Cr3GaO (Pm-3m, cubic) by PBEsol => mean atomic volume 10.8 A^3/atom
As2CoMnSb2 (Pm, monoclinic) by PBEsol => magnetization M 0.33 Bohr magnetons per atom
pyrite-type platinum diarsenide by PBE (remark: without LO-TO splitting) => highest optical phonon frequency at Γ 273 cm^-1
B20 CoSi (P213), -2% biaxial strain in the (001) plane by PBEsol (remark: without LO-TO splitting) => highest optical phonon frequency at Γ 468 cm^-1; vs measured: unstrained CoSi (P213): highest zone-centre phonon 420 cm⁻¹ (single crystal, infrared reflectivity)
Al5CuMoW (P4/mmm, tetragonal), under +1.5% shear between [110] and [001] by PBEsol => mean nearest-neighbor separation 2.654 Å, minimum distance from Al to its nearest neighbors 2.653 Å, d_max from Al to its first coordination shell 2.864 Å
Al5Cu2NiRh2 (C2/m, monoclinic), -0.8% uniaxial deformation along [010] by PBEsol => D(E) averaged from about 0.2 eV below to about 0.2 eV above EF 0.310 states/eV per atom, E_strained − E_unstrained 0.620 meV/atom, axial stress under uniaxial loading (tensile positive) -1.759 GPa
BiSSbTe2 (Pm, monoclinic), (001)-plane biaxial strain: +2.25% by PBE (remark: doubtful: the gap is so narrow that the bands may be crossed or inverted) => calculated minimum direct band gap 0.253 eV
zirconium monosilicide (Fm-3m, cubic) by SevenNet-l3i5 (machine-learned potential) => polycrystalline shear modulus in the Voigt-Reuss-Hill approximation 39.71 GPa, aggregate Young's modulus Y (VRH) 108.3 GPa, elastic constant C11 290.5 GPa, elastic constant C12 52.95 GPa, elastic constant C44 14.92 GPa
tristrontium tungstate (R-3, rhombohedral), same cell size and shape as Ca3WO6 by PBEsol => electron effective mass 1.20 m_0
Ba2O6SnTi (Pmm2, orthorhombic) by HSE06 => calculated minimum direct band gap 3.781 eV
willemite-II trisilicon tetranitride (I-43d, cubic) by SevenNet-0 (machine-learned potential) => heat of formation -1.06 eV/atom; vs measured: Si3N4 (phase not stated): formation enthalpy -787.8 kJ/mol (298.15 K)
cuprous sulfide (Pn-3m, cubic) by r2SCAN => calculated bandgap 1.66 eV; vs measured: Cu2S (chalcocite, P21/c): band gap 1.2 eV (direct)